We ran revTPSS on the (010) orthorhombic In3AsSb2 surface (space group No. 44) (13.5 Å film) and found that its ionization potential is 4.61 eV.
We ran HSE06@PBE on the (110) B2 KCl surface (8.1 Å film) and found that its calculated band gap is 5.37 eV. Experimentally, bulk KCl (phase not stated) has a band gap of 8.5 eV (approximate, exciton absorption not clearly separated, optical absorption).
When the (110) surface of LiRhAl2 (space group Fm-3m) (6.4 Å film) is calculated with DFT (PBEsol), the density of states within about 0.2 eV of the Fermi level is 0.469 states/eV per atom.
We ran DFT (PBEsol) on a neutral vacancy on the O sublattice (3-fold site) in tetragonal Zr3GeO8 (space group No. 121) (24-atom cell, from the pure elements) (remark: doubtful: it includes the strain energy of another functional's geometry) and found that its defect formation energy is 6.24 eV.
When the (11-20) hexagonal ordered TaAs0.5P0.5 surface (space group No. 187) (10.0 Å film) is calculated with PET-MAD-S 1.6 (machine-learned potential), the surface energy is 2.34 J/m².
When the (001) tetragonal Ti2NbN3 surface (space group No. 139) (12.8 Å film) is calculated with DFT-LDA, the surface energy is 1.82 J/m².
We ran DFT (r2SCAN) on Sb on the Si site (site 1 of 4) in monoclinic TiPt2PdSi4 (space group No. 6) (25% Sb) and found that its lattice constant a is 5.633 Å, its lattice constant b is 3.694 Å, its lattice constant c is 6.415 Å, its mean distance from the doped site to its 8 nearest neighbours is 2.793 Å and its change in volume per atom is 9.644 %.
When triclinic ordered In0.75Ga0.25Te (space group No. 2) is calculated with DFT (PBEsol), the density of states within about 0.2 eV of the Fermi level is 0.431 states/eV per atom.
We ran DFT (PBEsol) on a neutral vacancy on the Mn sublattice in cubic In2Mn2O7 (space group No. 227) (44-atom cell, from the pure elements) (remark: doubtful) and found that its defect formation energy is 9.89 eV.
When the (11-20) surface of Tl2VCS (space group P-6m2) (6.9 Å film) is calculated with DFT (PBE) (remark: doubtful: it includes the strain energy of another functional's geometry), the surface energy is 0.17 J/m².
We ran PBE+D3(BJ) on neutral Ge on the C site (next to 4 Si) in trigonal ordered Ge0.5Si0.5C (space group No. 156) (32-atom cell, from the pure elements) (remark: doubtful: it includes the strain energy of another functional's geometry) and found that its defect formation energy is 4.28 eV.
When Ge2Sb2Se2S3 (space group Cm) is calculated with DFT (PBEsol) (remark: doubtful: it includes the strain energy of another functional's geometry), the energy of formation is -0.23 eV per atom.
When β-ZrNCl is calculated with optB88-vdW, the hole mass (harmonic mean over directions) is 0.918 m_e.
When α-SnO is calculated with r²SCAN+rVV10 (remark: doubtful: it includes the strain energy of another functional's geometry), the energy of formation is -1.49 eV per atom. Experiment gives SnO (P4/nmm) a formation enthalpy of -280.3 kJ/mol (298 K).
When tetragonal CsMnP (space group No. 129) is calculated with DFT-LDA, the calculated band gap is 0.00 eV.
When Sb on the P site in GaP (1 in 27) is calculated with hybrid DFT (HSE06), the calculated widest gap near the Fermi level is 2.268 eV and the calculated gap between filled and empty levels is 2.268 eV. Experimentally, undoped GaP (zinc blende, F-43m) has a band gap of 2.34 eV (10 K).
We ran revPBE on the (100) tetragonal ordered GaAs0.2Sb0.8 surface (space group No. 119) (6.5 Å film) and found that its calculated smallest direct gap is 0.301 eV. Experimentally, bulk GaAs0.2Sb0.8 (alloy, F-43m) has a band gap of 0.68 eV (polycrystal, 300 K, optical).
When Pb on the Bi site (site 1 of 2) in a sheet of Bi2InSbTe6 (1 in 4) is calculated with DFT (PBE) (remark: doubtful: the moment doesn't fit the electron count, so bands are partly filled on this k-mesh), the net spin moment of the cell is 0.778 μB and the largest spin moment on one atom is 0.119 μB.
When Ga5P4As (space group Cm) is calculated with DFT (PBEsol), the calculated band gap is 1.23 eV. Experiment gives GaP0.8As0.2 (alloy, F-43m) a band gap of 2.06 eV (polycrystal, indirect, photovoltaic and luminescence).
When trigonal ordered Cd0.5Zn0.5S0.5Se0.5 (space group No. 156) is calculated with DFT (PBEsol), the lattice constant a is 4.047 Å and the lattice constant c is 6.649 Å.
We ran DFT (PBEsol) on BaSrZr2O6 (space group Amm2) and found that its volume is 14.4 Å³ per atom.
We ran DFT (r2SCAN) on rhombohedral Hf2Ti3CN4 (space group No. 166) and found that its density of states within about 0.4 eV of the Fermi level is 0.358 states/eV per atom.
When the (11-20) eta-Hf3N2 surface (space group No. 166) (8.0 Å film) is calculated with DFT (PBEsol), the calculated band gap is 0.00 eV.
When tetragonal ordered Mg0.5Zn0.5O (space group No. 115) is calculated with MACE-MPA-0 (machine-learned potential), the elastic constant C44 is 70.34 GPa, the Poisson's ratio (Hill average) is 0.337, the longitudinal speed of sound in a polycrystal is 6.576 km/s, the transverse speed of sound in a polycrystal is 3.258 km/s and the elastic Debye temperature is 472.2 K.
When a 2D form of monoclinic Bi3SbTe6 (space group No. 8) (1 layer) is calculated with PBE+D3(BJ), the energy of formation is -0.11 eV per atom.
When Ge substituting for Si (next to 3 Mo, 5 Si and 2 W) in W2MoSi6 (space group Fmmm) (1 in 18) is calculated with DFT (PBEsol), the density of states within about 0.4 eV of the Fermi level is 0.132 states/eV per atom.
When rhombohedral Cd2TiSnO6 (space group No. 146) is calculated with DFT (r2SCAN), the calculated band gap is 2.78 eV.
When the (100) monoclinic ordered In0.75Ga0.25Te0.5Se0.5 surface (space group No. 5) (8.1 Å film) is calculated with DFT-LDA (remark: doubtful: the cells may differ in a second way, such as a distortion that only some of them made, so their differences needn't come from the stated change), the calculated smallest direct gap is 0.954 eV.
We ran DFT (PBE) on the (100) tetragonal GaPO4 surface (space group No. 82) (10.0 Å film) and found that its electron affinity is 5.30 eV.
We ran BLYP on the (010) triclinic MgSi surface (space group No. 2) (5.8 Å film) (remark: doubtful: it includes the strain energy of another functional's geometry) and found that its surface energy is 0.43 J/m².
When a (11-20)-cut slab of TaC (about 11 Å thick, with Ge for the outermost C) is calculated with DFT (PBE), the density of states within about 0.2 eV of the Fermi level is 0.763 states/eV per atom.
We ran HSE06@PBE on the (110) monoclinic LiAsSe2 surface (space group No. 12) (10.8 Å film) and found that its ionization potential is 5.40 eV.